## Ti-substituted Pca2₁ HfO<sub>2</sub>, 12.5% of cation sites, (001)-oriented film at -2% biaxial strain, single Hf<sub>28</sub>Ti<sub>4</sub>O<sub>64</sub> special quasirandom structure
DFT (r2SCAN) results
remark: not checked against measurements
lattice parameter a: 5.134 angstrom
cell parameter b: 4.890 angstrom
unit-cell dimension along the c axis: 5.090 angstrom

## planar-constrained hexagonal h-Al<sub>0.67</sub>Sc<sub>0.33</sub>N with 8.33% of the cations replaced by In, zero pressure, one Al<sub>28</sub>Sc<sub>16</sub>In<sub>4</sub>N<sub>48</sub> SQS
DFT (PBEsol) results
remark: not checked against measurements
lattice parameter a: 3.471 angstrom
unit-cell dimension along the c axis: 4.333 angstrom

## (001) rs-MgO/rs-BeO SL, period of 1 + 1 cation layers, stress-free P21 structure, a ≤ b in pseudocubic notation
r2SCAN+rVV10 results
remark: not checked against measurements; the rock-salt cell is probably only metastable
lattice parameter a: 4.211 angstrom
unit-cell edge length b: 4.217 angstrom
length of lattice vector c: 4.076 angstrom
V/f.u.: 18.08 Å^3
max. cell-angle deviation from 90°: 2.4 deg

## wurtzite AlN with C on 4.17% of the anion sites and O on 4.17% of the anion sites, stress-free, Al48C2N44O2 cell
DFT (PBEsol) results
remark: not checked against measurements
lattice parameter a: 3.120 angstrom
unit-cell dimension along the c axis: 4.988 angstrom

## Ce-substituted Pca2₁ Hf<sub>0.5</sub>Zr<sub>0.5</sub>O<sub>2</sub>, 12.5% of cation sites, (111)-oriented film at 0% biaxial strain, single Hf<sub>14</sub>Zr<sub>14</sub>Ce<sub>4</sub>O<sub>64</sub> special quasirandom structure
r2SCAN+rVV10 results
remark: not checked against measurements
lattice parameter a: 5.283 angstrom
cell parameter b: 5.099 angstrom
unit-cell dimension along the c axis: 5.129 angstrom

## planar-constrained hexagonal h-Al<sub>0.67</sub>Sc<sub>0.33</sub>N with 2.08% of the cations replaced by Y, zero pressure, one Al<sub>31</sub>Sc<sub>16</sub>YN<sub>48</sub> SQS
r2SCAN+rVV10 results
remark: not checked against measurements
lattice parameter a: 3.446 angstrom
unit-cell dimension along the c axis: 4.296 angstrom

## Pca2₁ ZrO<sub>2</sub> with Y on 6.25% and Ta on 6.25% of the cation sites, zero pressure, one Zr<sub>28</sub>Y<sub>2</sub>Ta<sub>2</sub>O<sub>64</sub> SQS
DFT (PBEsol) results
remark: not checked against measurements
lattice parameter a: 5.260 angstrom
cell parameter b: 5.059 angstrom
unit-cell dimension along the c axis: 5.079 angstrom

## h-BN-like AlN constrained to flat layers with 8.33% cation-site La forming continuous columns along [0001], no applied stress or strain, modeled with an Al<sub>44</sub>La<sub>4</sub>N<sub>48</sub> cell
DFT (LDA) results
remark: not checked against measurements
lattice parameter a: 3.403 angstrom
unit-cell dimension along the c axis: 4.117 angstrom

## wurtzite Al0.75Sc0.25N with Ti on 8.33% of the cation sites and C on 8.33% of the anion sites, stress-free, one quasi-random Al32Sc12Ti4C4N44 cell
DFT (r2SCAN) results
remark: not checked against measurements
lattice parameter a: 3.264 angstrom
unit-cell dimension along the c axis: 4.977 angstrom

## perovskite CaTiO<sub>3</sub> with 2 substitutional Sc_Ti and 1 V_O in 8 formula units, stress-free P1 cell, most stable ordering found, pseudocubic frame with a ≤ b ≤ c
DFT (PBEsol) results
remark: not checked against measurements
lattice parameter a: 3.825 angstrom
unit-cell edge length b: 3.828 angstrom
length of lattice vector c: 3.903 angstrom
V/f.u.: 57.14 Å^3
average M–X–M angle between connected octahedra: 151.1 deg
max. cell-angle deviation from 90°: 0.4 deg

## cubic LiAg<sub>2</sub>Al (Fm-3m)
RPBE results
lattice parameter a: 6.421 angstrom
observed: a = 6.316 Å (diffraction)

## O-deficient orthorhombic Pca2_1 HfO<sub>2</sub> with uncompensated vacancies on 3.12% of the O sites, Hf<sub>32</sub>O<sub>62</sub> cell, film with (111) orientation at +2% equibiaxial strain
DFT (LDA) results
remark: not checked against measurements
lattice parameter a: 5.226 angstrom
cell parameter b: 5.018 angstrom
unit-cell dimension along the c axis: 5.010 angstrom

## perovskite-type CaTiO<sub>3</sub> in which tantalum replaces 1 of the titanium atoms and nitrogen replaces 1 of the oxygen atoms in 8 formula units, stress-free P1 cell, most stable ordering found, pseudocubic frame with a ≤ b ≤ c
DFT (PBEsol) results
remark: not checked against measurements
lattice parameter a: 3.807 angstrom
unit-cell edge length b: 3.817 angstrom
length of lattice vector c: 3.845 angstrom
V/f.u.: 55.87 Å^3
average M–X–M angle between connected octahedra: 153.2 deg
max. cell-angle deviation from 90°: 1.1 deg

## Y-doped polar orthorhombic (Pca2_1) ZrO<sub>2</sub> with Y on 6.25% of cation sites, compensating vacancies on 1.56% and uncompensated vacancies on 1.56% of the O sites, zero pressure, one Zr<sub>30</sub>Y<sub>2</sub>O<sub>62</sub> SQS
DFT (r2SCAN) results
remark: not checked against measurements
lattice parameter a: 5.290 angstrom
cell parameter b: 5.085 angstrom
unit-cell dimension along the c axis: 5.120 angstrom

## layered hexagonal (held flat) AlN with Mg on 12.5% of the cation sites and Ti on 12.5% of the cation sites, stress-free, one quasi-random Al36Mg6Ti6N48 cell
DFT (PBEsol) results
remark: not checked against measurements
lattice parameter a: 3.355 angstrom
unit-cell dimension along the c axis: 4.179 angstrom

## w-GaN:Gd with Gd at 16.7% of cation sites, (0001)-oriented film at -1% biaxial strain, single Ga<sub>40</sub>Gd<sub>8</sub>N<sub>48</sub> special quasirandom structure
DFT (LDA) results
remark: not checked against measurements
lattice parameter a: 3.230 angstrom
unit-cell dimension along the c axis: 5.265 angstrom